Computed values

Sr₂CoZnO₂Se₂ (space group Cm, no. 8), S_O center (next to 1 Zn), substituted fraction x = 1/8 | r2SCANh | calculated widest gap near the Fermi level: 2.496 eV | calculated gap between filled and empty levels: 2.496 eV | net spin moment of the cell: 0.000 μB | largest spin moment on one atom: 2.391 μB
ordered Mg₀.₂₅Cd₀.₂₅Zn₀.₅Te (space group I4̄2m, no. 121), Sb_Te center, substituted fraction x = 1/16 | HSE06 | calculated widest gap near the Fermi level: 1.705 eV | calculated gap between filled and empty levels: 0.000 eV
antiperovskite Ca₃SnO | PBE0 | calculated widest gap near the Fermi level: 1.067 eV | calculated gap between filled and empty levels: 1.067 eV
tetragonal SrHfO₃, Te_Hf center, 12.5% Te-doped | r2SCAN (remark: doubtful: the cell's symmetry or starting geometry may have kept it from a lower structure) | calculated widest gap near the Fermi level: 2.619 eV | calculated gap between filled and empty levels: 2.619 eV [lab value: undoped SrHfO3 (cubic perovskite, Pm-3m): band gap = 6.1 eV]
barium titanium manganese oxide (Ba₃Ti₂MnO₉) (space group P3̄m1, no. 164), neutral Oᵢ center, simulation box of 45 atoms | HSE06 | calculated widest gap near the Fermi level: 2.743 eV | calculated gap between filled and empty levels: 2.743 eV | net spin moment of the cell: 9 μB | largest spin moment on one atom: 2.750 μB
calcium tin oxide (Ca₂SnO₄) (space group Pbam, no. 55) | MGGAC | calculated widest gap near the Fermi level: 3.857 eV | calculated gap between filled and empty levels: 3.857 eV [lab value: band gap = 5.05 eV]
ZrPtSSe₃ (space group Pm, no. 6), neutral S_Pt center, simulation box of 24 atoms | GW (G₀W₀@HSE06) | calculated widest gap near the Fermi level: 1.218 eV | calculated gap between filled and empty levels: 1.218 eV
Mg3ZnSn2O8 (space group Imm2), neutral Sn vacancy, 28-atom cell | HSE06 (remark: doubtful: the run may have ended in a false, metastable or unconverged electronic or spin state) | calculated widest gap near the Fermi level: 1.591 eV | calculated gap between filled and empty levels: 0.000 eV
GaAl₅P₅As (space group Pm, no. 6), Te_P center (site 1 of 5), substituted fraction x = 1/10 | WC | calculated widest gap near the Fermi level: 1.029 eV | calculated gap between filled and empty levels: 0.000 eV
CdZnGeO4 (space group I212121) | r2SCAN | calculated widest gap near the Fermi level: 2.089 eV | calculated gap between filled and empty levels: 2.089 eV
Cs₂ZnP₂Se₆ (space group P1̄, no. 2) | RS-DDH | calculated widest gap near the Fermi level: 3.141 eV | calculated gap between filled and empty levels: 3.141 eV
cesium potassium rhodium chloride (Cs₂KRhCl₆) (space group Fm3̄m, no. 225), neutral Cs_K center, simulation box of 40 atoms | DD-RSH-CAM | calculated widest gap near the Fermi level: 6.011 eV | calculated gap between filled and empty levels: 6.011 eV
ordered YSc₀.₅In₀.₅N₂ (space group Pmm2, no. 25), P_N center (next to 3 In, 2 Sc and 1 Y), substituted fraction x = 1/16 | GW (G₀W₀@r2SCAN) | calculated widest gap near the Fermi level: 1.090 eV | calculated gap between filled and empty levels: 1.090 eV
magnesium carbide (Mg₂C₃) (space group C2/m, no. 12), Pb_Mg center, 6.25% Pb-doped | BEEF-vdW | calculated widest gap near the Fermi level: 1.407 eV | calculated gap between filled and empty levels: 1.407 eV
ordered CdS₀.₂Te₀.₈ (space group Cm, no. 8) | PBEsol | calculated widest gap near the Fermi level: 0.522 eV | calculated gap between filled and empty levels: 0.522 eV
cadmium zinc sulfide (Cd₂ZnS₃) (space group Cm, no. 8), P_S center (site 5 of 6), substituted fraction x = 1/18 | DD-PBE0 | calculated widest gap near the Fermi level: 1.497 eV | net spin moment of the cell: 1 μB | largest spin moment on one atom: 0.307 μB
indium sulfide (InS) (space group Pnnm, no. 58) | PBEsol0 | calculated widest gap near the Fermi level: 2.666 eV | calculated gap between filled and empty levels: 2.666 eV [lab value: band gap = 2.07 eV (orthorhombic, 4.2 K)]
Rb4AuICl2 (space group P2/m), S substituting for Cl (site 2 of 2), 1 in 8 | r2SCAN | calculated widest gap near the Fermi level: 2.731 eV | calculated gap between filled and empty levels: 0.827 eV
ordered Sr₀.₂₅Ca₀.₇₅O (space group Pm3̄m, no. 221), Ba_Sr center, substituted fraction x = 1/8 | PBEsol | calculated widest gap near the Fermi level: 2.778 eV | calculated gap between filled and empty levels: 2.778 eV
hexagonal Mg₃BN₃, Ta_Mg center (3-fold site), substituted fraction x = 1/24 | HSE06 (remark: doubtful: the moment doesn't fit the electron count, so bands are partly filled on this k-mesh) | calculated widest gap near the Fermi level: 1.902 eV | calculated gap between filled and empty levels: 0.000 eV | net spin moment of the cell: 2 μB | largest spin moment on one atom: 0.735 μB
europium gallium oxide (Eu₃GaO₆) (space group Cmc2₁, no. 36) | HSE06 | calculated widest gap near the Fermi level: 3.305 eV | calculated gap between filled and empty levels: 3.305 eV | largest spin moment on one atom: 5.961 μB
3R-CuGaO₂ | WC | calculated widest gap near the Fermi level: 0.910 eV | calculated gap between filled and empty levels: 0.910 eV [lab value: band gap = 2.55 eV (powder, optical absorption)]
MgZn3S2Se2 (space group P3m1), Al substituting for Zn (site 4 of 6), 1 in 18 | HSE06 | calculated widest gap near the Fermi level: 2.265 eV | calculated gap between filled and empty levels: 0.000 eV
half-Heusler NbIrGe (space group F4̄3m, no. 216) | optB88-vdW | calculated widest gap near the Fermi level: 0.631 eV | calculated gap between filled and empty levels: 0.631 eV